- gallium germanium telluride [C2/m, No. 12], +0.75% uniaxial strain along [100]: DFT-LDA V/N 26.6 Å³/atom
- MgHg3Te4 [Amm2]: PET-OMat-S (machine-learned potential) (remark: without LO-TO splitting) highest-frequency Γ mode without LO–TO splitting 233 cm⁻¹
- RhNi3Zn4 [P4/mmm]: GGA-PBEsol density ρ 9.410 g/cm^3, avg. NN distance rNN 2.480 Å, length of lattice vector a 4.069 Å, lattice parameter c 5.761 Å, average nearest-neighbor distance at the 8-coordinate Ni site 2.484 Å
- Bi3ScS3Te3 [Pm, No. 6]: HSE06+D3(BJ) V/N 27.3 Å³/atom
- tetragonal strontium molybdate(VI): r²SCAN (remark: without LO-TO splitting) highest-frequency Γ mode without LO–TO splitting 902 cm⁻¹; vs lab value: highest zone-centre phonon = 886 cm⁻¹ (powder, FT-Raman)
- MgCd2Hg2Te5 [R3m], +1% biaxial strain in the (0001) plane: r²SCAN length of lattice vector a 4.682 Å, lattice parameter c 56.07 Å, density ρ 6.030 g/cm^3, avg. NN distance rNN 2.837 Å, shortest Te nearest-neighbour distance 2.807 Å, maximum first-shell Te–neighbour separation r_max 2.861 Å
- hexagonal Mn3Ge [P63/mmc, No. 194], -2.25% uniaxial strain along [0001], other dimensions held: BLYP magnetization M 1.47 Bohr magnetons per atom; vs lab value: unstrained Mn3Ge (D0_22, I4/mmm): saturation moment per atom = 0.23 μB (298 K, composition Mn3.4Ge)
- BaCaAu2P2 [P-3m1, No. 164]: PET-MAD-S 1.6 (machine-learned potential) (remark: without LO-TO splitting) highest-frequency Γ mode without LO–TO splitting 201 cm⁻¹
- Ni3S [Cmcm, No. 63], +3% biaxial strain in the (001) plane: DFT-LDA near-Fermi-level density of states (DOS, window half-width ≈ 0.2 eV) 1.075 states/eV per atom
- β-silver tetraiodocadmate [I-42m, No. 121], +2.4% biaxial strain in the (100) plane, other dimensions held: HISS theoretical minimum direct energy gap 3.402 eV, strain energy per atom 3.073 meV atom⁻¹, average in-plane normal stress (+ tensile, − compressive) 0.502 GPa
- BaInPdCd [R3m, No. 160]: GGA-PBEsol C13 25.34 GPa, C33 49.34 GPa, C44 17.56 GPa, polycrystalline Poisson's ratio ν (Hill average) 0.314, isotropic aggregate VP 3.161 km s⁻¹, S-wave velocity of the polycrystalline material 1.646 km s⁻¹
- Sc2TiGeC [P4/mmm]: HSE C33 321.8 GPa, C44 86.18 GPa, polycrystalline Poisson's ratio ν (Hill average) 0.206, isotropic aggregate VP 7.466 km s⁻¹, S-wave velocity of the polycrystalline material 4.545 km s⁻¹, ΘD (elastic) 591.4 K
- InAl4P3Bi2 [R3m, No. 160]: PET-OMAD-S (machine-learned potential) bulk modulus B 58 GPa
- NbCoSi [F-43m, No. 216], +3% uniaxial strain along [111]: r²SCAN theoretical bandgap 1.08 eV
- MgZnP [C2/m]: r²SCAN minimum optical phonon frequency ω_min at the Γ point (imaginary modes negative) 88.90 cm⁻¹
- Ca4N2HI [R-3m, No. 166]: GGA-PBEsol ΘD (elastic) 410.1 K
- MgLuCu3Ag [R3m, No. 160]: HSE12s near-Fermi-level density of states (DOS, window half-width ≈ 0.2 eV) 0.403 states/eV per atom
- Y3Mg [Pm-3m], on the lattice of Y3Al: AM05 near-Fermi-level density of states (DOS, window half-width ≈ 0.2 eV) 1.464 states/eV per atom, avg. Fermi velocity vF 2.418 10⁵ m/s
- CsVOBr2Cl2 [C2]: GGA-PBEsol ΘD (elastic) 109.2 K
- MgZn4Se5 [I-4m2], -4.5% biaxial strain in the (001) plane: r²SCAN perpendicular strain ε⊥ along the (001) normal 5.127 %
- HfOsP [P-62m], on the lattice of TiOsP: GGA-PBEsol electrical resistivity at 300 K 109.8 μΩ-cm
- Al3P2As [I-4m2, No. 119]: GGA-PBEsol (remark: without LO-TO splitting) highest-frequency Γ mode without LO–TO splitting 437 cm⁻¹
- TaTi3C2N2 [P3m1]: r²SCAN phonon-limited in-plane resistivity ρab at 300 K 32.28 μΩ-cm, phonon-limited resistivity along the c axis at 300 K 25.51 μΩ-cm, total EPC strength λ 0.420, electronic mean free path at T = 300 K 5.782 nm
- Ca4MgTe2S3 [Imm2, No. 44]: HISS largest normal-mode wavenumber at the simulation cell's Brillouin-zone center 319.8 cm⁻¹
- AgAlB4 [P6/mmm, No. 191]: MACE-MPA-0 (machine-learned potential) minimum optical phonon frequency ω_min at the Γ point (imaginary modes negative) -51.22 cm⁻¹
- Ca4H6BrCl [C2/m, No. 12]: RPA@r2SCAN formation energy from the elements -1.12 eV/atom
- Mg3Zn2Te5 [I-4m2, No. 119]: DFT-LDA (remark: doubtful: it includes the strain energy of another functional's geometry) formation energy from the elements -0.62 eV/atom
- Pd2AuAl [P4/mmm]: GGA-PBEsol ΘD (elastic) 285.0 K
- LaZrCo2Ga2 [P-3m1]: MACE-MPA-0 (machine-learned potential) G_VRH 41.51 GPa, Hill Young's modulus EH 105.5 GPa, C11 167.2 GPa, C12 67.12 GPa, C13 36.20 GPa, C33 105.3 GPa
- AgZnVO4 [I-4, No. 82]: HSE (remark: without LO-TO splitting) highest-frequency Γ mode without LO–TO splitting 890 cm⁻¹
- ScAlSi [I4/mmm]: GGA-PBEsol formation energy from the elements -0.62 eV/atom
- CsVBr6 [C2/m, No. 12]: GGA-PBEsol V/N 33.6 Å³/atom